Formula	Symmetry	System	expt.	Theory	Result
CoMnP	Pnma	(010) surface plane, 6.8 Å film	-	PBEsol	average nearest-neighbor distance ⟨dNN⟩ 2.218 Å; slab thickness between the outermost nuclei 5.227 Å; minimum interatomic distance 2.141 Å
CuZn	R-3m	neutral copper-on-zinc antisite (Cu_Zn), 32-atom cell, Cu-rich	-	PET-MAD-S 1.6 (machine-learned potential)	defect formation enthalpy ΔHf -0.17 eV
orthorhombic CdP2	-	-	CdP2 (P43212): band gap 2.02 eV (single crystal, 293 K)	HSE06@PBE	calculated band gap 2.09 eV
Al2NiRu	P4/mmm	(110) surface plane, 4.2 Å film	-	LDA	mean density of states in a window of roughly ±0.2 eV centred on EF 0.755 states/eV per atom